First-principles data

With r2SCAN meta-GGA, we obtain for Hf₆PtAl₂ (space group #189) a pressure dependence ∂ν_i/∂P of the highest-frequency vibration of 4.0 cm-1/GPa, a mode Grüneisen parameter γ of the highest optical phonon of 1.62, a minimum mode Grüneisen parameter for frequencies at or above 50 cm-1 of 0.4 and a B of 129 GPa.
Calculations on Mg₃Ni₅O₈ (space group #166) with r2SCAN+U yield a pressure dependence ∂ν_i/∂P of the highest-frequency vibration of 3.5 cm-1/GPa, a mode Grüneisen parameter γ of the highest optical phonon of 1.20, a minimum mode Grüneisen parameter for frequencies at or above 50 cm-1 of 0.62 and a B of 191 GPa.
With r2SCAN meta-GGA, we obtain for NdNi2Ge2 (space group I4/mmm) a pressure dependence ∂ν_i/∂P of the highest-frequency vibration of 3.4 cm-1/GPa, a mode Grüneisen parameter γ of the highest optical phonon of 1.67, a minimum mode Grüneisen parameter for frequencies at or above 50 cm-1 of 1.51 and a B of 122 GPa.
Calculations on Ba₂Ho(BO₃)₂Cl (space group #11) with r2SCAN meta-GGA yield a pressure dependence ∂ν_i/∂P of the highest-frequency vibration of 7.5 cm-1/GPa, a mode Grüneisen parameter γ of the highest optical phonon of 0.40, a minimum mode Grüneisen parameter for frequencies at or above 50 cm-1 of -0.09 and a B of 72 GPa.
Calculations on YCuSi (space group #194) with r2SCAN meta-GGA yield a pressure dependence ∂ν_i/∂P of the highest-frequency vibration of 5.2 cm-1/GPa, a mode Grüneisen parameter γ of the highest optical phonon of 1.52, a minimum mode Grüneisen parameter for frequencies at or above 50 cm-1 of -2.5 and a B of 97 GPa.
Calculations on AlMoO(PO₄)₂ (space group #130) with r2SCAN+U yield a pressure dependence ∂ν_i/∂P of the highest-frequency vibration of -4.7 cm-1/GPa, a mode Grüneisen parameter γ of the highest optical phonon of -0.12 and a B of 32 GPa.
Calculations on BaTi₆O₁₃ (barium hexatitanate) (space group #2) with r2SCAN meta-GGA yield a pressure dependence ∂ν_i/∂P of the highest-frequency vibration of 3.5 cm-1/GPa, a mode Grüneisen parameter γ of the highest optical phonon of 0.56, a minimum mode Grüneisen parameter for frequencies at or above 50 cm-1 of 0.42 and a B of 136 GPa.
Calculations on LaGaZrO₅ (space group #15) with r2SCAN meta-GGA yield a pressure dependence ∂ν_i/∂P of the highest-frequency vibration of 6.4 cm-1/GPa, a mode Grüneisen parameter γ of the highest optical phonon of 0.88, a minimum mode Grüneisen parameter for frequencies at or above 50 cm-1 of -2.5 and a B of 109 GPa.
Calculations on Gd6IrO12 (space group R-3) with r2SCAN meta-GGA yield a pressure dependence ∂ν_i/∂P of the highest-frequency vibration of 4.6 cm-1/GPa, a mode Grüneisen parameter γ of the highest optical phonon of 0.98, a minimum mode Grüneisen parameter for frequencies at or above 50 cm-1 of 0.81 and a B of 149 GPa.
Calculations on Sc₃NiSi₃ (space group #12) with r2SCAN meta-GGA yield a pressure dependence ∂ν_i/∂P of the highest-frequency vibration of 5.8 cm-1/GPa, a mode Grüneisen parameter γ of the highest optical phonon of 1.75, a minimum mode Grüneisen parameter for frequencies at or above 50 cm-1 of 0.8 and a B of 118 GPa.
With r2SCAN meta-GGA, we obtain for BiO2 (space group C2/c) a pressure dependence ∂ν_i/∂P of the highest-frequency vibration of 3.9 cm-1/GPa, a mode Grüneisen parameter γ of the highest optical phonon of 0.41, a minimum mode Grüneisen parameter for frequencies at or above 50 cm-1 of -1.2 and a B of 69 GPa.
Calculations on LaB₂C₂ (space group #127) with r2SCAN meta-GGA yield a pressure dependence ∂ν_i/∂P of the highest-frequency vibration of 7.4 cm-1/GPa, a mode Grüneisen parameter γ of the highest optical phonon of 0.90, a minimum mode Grüneisen parameter for frequencies at or above 50 cm-1 of -0.02 and a B of 156 GPa.
Calculations on L12 CoPt₃ with r2SCAN meta-GGA yield a pressure dependence ∂ν_i/∂P of the highest-frequency vibration of 2.1 cm-1/GPa, a mode Grüneisen parameter γ of the highest optical phonon of 2.56, a minimum mode Grüneisen parameter for frequencies at or above 50 cm-1 of 2.5 and a B of 243 GPa.
Calculations on La3CuGeS7 (space group P63) with r2SCAN meta-GGA yield a pressure dependence ∂ν_i/∂P of the highest-frequency vibration of 5.2 cm-1/GPa, a mode Grüneisen parameter γ of the highest optical phonon of 0.80, a minimum mode Grüneisen parameter for frequencies at or above 50 cm-1 of 0.5 and a B of 64 GPa.
Measurements on BaV2O6 (C222) find a bulk modulus of 50 GPa (powder X-ray diffraction in a diamond anvil cell below 4 GPa). With r2SCAN meta-GGA, we obtain for BaV₂O₆ (barium metavanadate) (space group #21) a pressure dependence ∂ν_i/∂P of the highest-frequency vibration of 3.8 cm-1/GPa, a mode Grüneisen parameter γ of the highest optical phonon of 0.21, a minimum mode Grüneisen parameter for frequencies at or above 50 cm-1 of -2.1 and a B of 56 GPa.
With r2SCAN meta-GGA, we obtain for PtS (space group P42/mmc) a pressure dependence ∂ν_i/∂P of the highest-frequency vibration of 4.5 cm-1/GPa, a mode Grüneisen parameter γ of the highest optical phonon of 1.29, a minimum mode Grüneisen parameter for frequencies at or above 50 cm-1 of 0.7 and a B of 136 GPa.
Calculations on Ca₂V₂O₇(O₂) (space group #15) with r2SCAN meta-GGA yield a pressure dependence ∂ν_i/∂P of the highest-frequency vibration of -0.1 cm-1/GPa, a mode Grüneisen parameter γ of the highest optical phonon of 0.00, a minimum mode Grüneisen parameter for frequencies at or above 50 cm-1 of -3.2 and a B of 42 GPa.
With r2SCAN meta-GGA, we obtain for LuAu₂ (space group #139) a pressure dependence ∂ν_i/∂P of the highest-frequency vibration of 2.4 cm-1/GPa, a mode Grüneisen parameter γ of the highest optical phonon of 2.20, a minimum mode Grüneisen parameter for frequencies at or above 50 cm-1 of 1.9 and a B of 119 GPa.
With r2SCAN meta-GGA, we obtain for ZnSeO3 (space group Pnma) a pressure dependence ∂ν_i/∂P of the highest-frequency vibration of 2.0 cm-1/GPa, a mode Grüneisen parameter γ of the highest optical phonon of 0.24, a minimum mode Grüneisen parameter for frequencies at or above 50 cm-1 of 0.1 and a B of 94 GPa.
Calculations on MgZr₃N (space group #221) with r2SCAN meta-GGA yield a pressure dependence ∂ν_i/∂P of the highest-frequency vibration of 7.6 cm-1/GPa, a mode Grüneisen parameter γ of the highest optical phonon of 1.94, a minimum mode Grüneisen parameter for frequencies at or above 50 cm-1 of 0.86 and a B of 132 GPa.
With r2SCAN meta-GGA, we obtain for LaPdSn₂ (space group #63) a pressure dependence ∂ν_i/∂P of the highest-frequency vibration of 4.2 cm-1/GPa, a mode Grüneisen parameter γ of the highest optical phonon of 1.61, a minimum mode Grüneisen parameter for frequencies at or above 50 cm-1 of 1.1 and a B of 78 GPa.
Calculations on La2ZrS5 (space group Pnma) with r2SCAN meta-GGA yield a pressure dependence ∂ν_i/∂P of the highest-frequency vibration of 4.1 cm-1/GPa, a mode Grüneisen parameter γ of the highest optical phonon of 0.93, a minimum mode Grüneisen parameter for frequencies at or above 50 cm-1 of 0.2 and a B of 75 GPa.
With r2SCAN meta-GGA, we obtain for BaGe (barium monogermanide) (space group #63) a pressure dependence ∂ν_i/∂P of the highest-frequency vibration of 10.1 cm-1/GPa, a mode Grüneisen parameter γ of the highest optical phonon of 1.72, a minimum mode Grüneisen parameter for frequencies at or above 50 cm-1 of 0.6 and a B of 32 GPa.
Calculations on FeAl6 (space group Cmcm) with r2SCAN meta-GGA yield a pressure dependence ∂ν_i/∂P of the highest-frequency vibration of 5.7 cm-1/GPa, a mode Grüneisen parameter γ of the highest optical phonon of 1.43, a minimum mode Grüneisen parameter for frequencies at or above 50 cm-1 of 0.6 and a B of 118 GPa.